Computed values

PdPtTe$_{2}$O$_{6}$ (space group P-1) was studied in revM06 (remark: doubtful: it includes the strain energy of another functional's geometry), where its mixing enthalpy with respect to P21/m PdTeO$_{3}$ and P21/m PtTeO$_{3}$ equals -1.316 meV per atom. Within PET-MAD-S 1.6 (machine-learned potential), In$_{4}$PNSb$_{2}$ (space group Amm2) is found to have an average volume per atom of 26.9 Å3/atom. Within PBEsol+SOC, MgTiAu2 (space group P63/mmc) is found to have a calculated E$_{gap}$ of 0.00 eV. RbCdCl3 (space group P63/mmc) (+0.75% biaxial strain in the (10-10) plane) was studied in HSE06 hybrid DFT, where its lattice parameter c equals 6.611 Å, its density equals 3.307 g/cm³, its mean distance to the closest neighbouring atom equals 2.840 Å, its shortest Cl–neighbor distance in the first coordination shell equals 2.638 Å, its largest Cl–ligand distance in the first coordination shell equals 2.643 Å and its (10-10) out-of-plane strain equals -0.464 %. Ni3Cu (space group P4/mmm) was studied in DFT-LDA, where its formation energy equals 0.02 eV atom⁻¹. CaNiAgSi$_{2}$ (space group I-4m2) was studied in HSE12s, where its bulk modulus B equals 97 GPa. Within HSE06 hybrid DFT, ScNi$_{2}$Pb (space group Fm-3m) is found to have an average volume per atom of 15.6 Å3/atom. Within MS0, Cu$_{3}$Rh$_{4}$Ge$_{2}$ (space group P-3m1) is found to have an electronic density of states near the Fermi level (within about 0.2 eV) of 0.658 states/eV per atom. Within DFT (PBEsol), Cs$_{2}$PoI$_{6}$ (space group I4/m) is found to have a Hill shear modulus of 3.70 GPa, a VRH Young's modulus of 10.01 GPa, a stiffness matrix element C11 of 19.24 GPa, a stiffness matrix element C12 of 4.52 GPa and a stiffness matrix element C13 of 10.16 GPa. Within HSE06 hybrid DFT, CaAg$_{2}$ (space group Imma) (under biaxial strain of +1.5% in the (010) plane) is found to have an electronic density of states near the Fermi level (within about 0.2 eV) of 0.327 states/eV per atom, a strain energy of 3.728 meV per atom and a mean in-plane stress (negative in compression) of 1.560 GPa. CsAcSeTe (space group R3m) (-1.6% uniaxial strain along [0001]) was studied in DSH, where its calculated minimum direct energy gap equals 3.746 eV. Ba$_{2}$Sc$_{2}$O$_{5}$ (space group C2/m) (lattice fixed to that of Ba$_{2}$In$_{2}$O$_{5}$) was studied in r2SCAN+D3(BJ), where its calculated minimum direct energy gap equals 4.277 eV. ordered CsAgCdTe$_{1.5}$Se$_{0.5}$ (space group C2) was studied in r2SCAN+D3(BJ)-ATM, where its lowest zone-center optical phonon frequency (negative if imaginary) equals 30.30 cm-1, its average high-frequency dielectric constant equals 6.159 and its n$_{avg}$ (long-wavelength limit, mean over directions) equals 2.482. Ir$_{2}$In$_{2}$B (space group Immm) was studied in MACE-MPA-0 (machine-learned potential), where its lowest zone-center optical phonon frequency (negative if imaginary) equals 80.19 cm-1. Within GFN1-xTB (tight binding), TiN (space group R3m) is found to have a relative energy (rocksalt phase = 0) of 52.94 meV per atom. NiPt$_{2}$Co (space group P4/mmm) was studied in PET-OMat-S (machine-learned potential), where its largest normal-mode wavenumber at the simulation cell's Brillouin-zone center equals 242.7 cm-1. Within DFT (PBEsol), TiPtPd2 (space group Cmcm) (on the lattice of TiPtNi2) is found to have an electronic density of states near the Fermi level (within about 0.2 eV) of 0.334 states/eV per atom. ordered BiSeI$_{0.5}$Br$_{0.5}$ (space group Pm) (+0.8% uniaxial deformation along [001]) was studied in DFT-LDA, where its lowest zone-center optical phonon frequency (negative if imaginary) equals 40.46 cm-1. Experiment gives PbCl4 (C2/c) a volume of 30.40 Å³/atom (150 K, diffraction). Within r2SCAN+D3(BJ), PbCl$_{4}$ (space group I-42m) is found to have an average volume per atom of 30.8 Å3/atom. Measurements on unstrained SnS (alpha-SnS, orthorhombic Pnma) find a band gap of 1.05 eV. Within HSE06 hybrid DFT, herzenbergite (SnS) (+3% biaxial (100) strain at constant perpendicular cell length) (remark: doubtful: the result may owe much to the strain of another method's geometry) is found to have a calculated E$_{gap}$ of 1.84 eV. Within DFT (PBEsol), ordered Mg$_{0.5}$Zn$_{0.5}$O (space group P-4m2) is found to have a Hill shear modulus of 42.36 GPa, a VRH Young's modulus of 114.9 GPa, a stiffness matrix element C11 of 214.4 GPa, a stiffness matrix element C12 of 71.44 GPa and a stiffness matrix element C13 of 119.4 GPa. Mo3S5Se (space group R3) (on the lattice of Zr3S5Se) was studied in vdW-DF2, where its calculated minimum direct energy gap equals 0.500 eV. RbAsF4 (space group C2) was studied in r2SCAN meta-GGA, where its average volume per atom equals 18.6 Å3/atom. Within MGGAC, Ba2SrMn2O8 (space group R-3m) is found to have a largest local magnetic moment (spin contribution) of 1.714 μB.